compound & space group & case & method & remark & result & experiment \\
\hline
Al1 Cu1 Hf1 & P4/nmm, no. 129 & - & r2SCAN+SOC & - & density of states N(E) averaged over approximately E$_{F}$ ± 0.2 eV 0.594 states/eV per atom & - \\
Hf2CuSn & P4/mmm & - & optPBE-vdW & - & density of states N(E) averaged over approximately E$_{F}$ ± 0.2 eV 0.788 states/eV per atom; avg. Fermi velocity v$_{F}$ 3.725 10⁵ m/s & - \\
Mg1 Rh2 Zn1 & P4/mmm, no. 123 & - & AM05 & - & density of states N(E) averaged over approximately E$_{F}$ ± 0.2 eV 0.790 states/eV per atom; avg. Fermi velocity v$_{F}$ 4.281 10⁵ m/s & - \\
Bi1 Sb1 Zr2 & R3m, no. 160 & uniaxial [0001] strain of -2.25%, laterally clamped & HISS & - & density of states N(E) averaged over approximately E$_{F}$ ± 0.2 eV 0.166 states/eV per atom; avg. Fermi velocity v$_{F}$ 3.286 10⁵ m/s & - \\
Ba2 Ir1 N1 Zn1 & P4/mmm, no. 123 & +1% uniaxial strain parallel to [110] & rev-vdW-DF2 & - & density of states N(E) averaged over approximately E$_{F}$ ± 0.2 eV 0.487 states/eV per atom; energy difference ΔE with respect to the unstrained lattice 0.233 meV per atom; longitudinal stress in uniaxial tension (+) or compression (−) 0.299 GPa & - \\
Nb1 Pt1 Se6 Ti1 & P3m1, no. 156 & - & HISS & - & density of states N(E) averaged over approximately E$_{F}$ ± 0.2 eV 0.255 states/eV per atom & - \\
TaMo3 & Immm & +3% shear strain between [010] and [001] & r2SCAN+D3(BJ)-ATM & - & density of states N(E) averaged over approximately E$_{F}$ ± 0.2 eV 0.441 states/eV per atom; avg. Fermi velocity v$_{F}$ 7.591 10⁵ m/s; energy difference ΔE with respect to the unstrained lattice 6.922 meV per atom; σ$_{shear}$ 4.650 GPa & - \\
Ta2AlC MAX phase & P63/mmc & -3% biaxial strain in the (11-20) plane, other dimensions held & HSE06 & - & density of states N(E) averaged over approximately E$_{F}$ ± 0.2 eV 0.247 states/eV per atom; energy difference ΔE with respect to the unstrained lattice 42.73 meV per atom; ⟨σ$_{∥}$⟩ (tension positive) -17.09 GPa & - \\
Mo1 Se4 Ta1 & P$\bar{6}$m2, no. 187 & - & BEEF-vdW & - & density of states N(E) averaged over approximately E$_{F}$ ± 0.2 eV 0.439 states/eV per atom; modulus of rigidity (Hill average) 17.68 GPa; Hill-averaged Young's modulus 43.72 GPa; second-order elastic constant C$_{11}$ 143.1 GPa; second-order elastic constant C$_{12}$ 42.54 GPa; second-order elastic constant C$_{13}$ 1.18 GPa & - \\
Au1 Bi1 Sn1 & F$\bar{4}$3m, no. 216 & - & PBEsol & doubtful & density of states N(E) averaged over approximately E$_{F}$ ± 0.2 eV 0.376 states/eV per atom & - \\
Ag1 Cu1 Zr1 & I4mm, no. 107 & constrained to the ZrPdAg lattice & HSE06 & - & density of states N(E) averaged over approximately E$_{F}$ ± 0.2 eV 0.257 states/eV per atom; avg. Fermi velocity v$_{F}$ 2.718 10⁵ m/s & - \\
YCo4Ga & F-43m & - & SCAN & - & density of states N(E) averaged over approximately E$_{F}$ ± 0.2 eV 1.148 states/eV per atom; spin polarisation near the Fermi level -52.59 %; max. atomic spin moment m$_{s}$ 1.727 μ_B & YCo4Ga (alloy, P6/mmm): ordered moment = 0.7 μB (for Co, 2 K, powder neutron diffraction) \\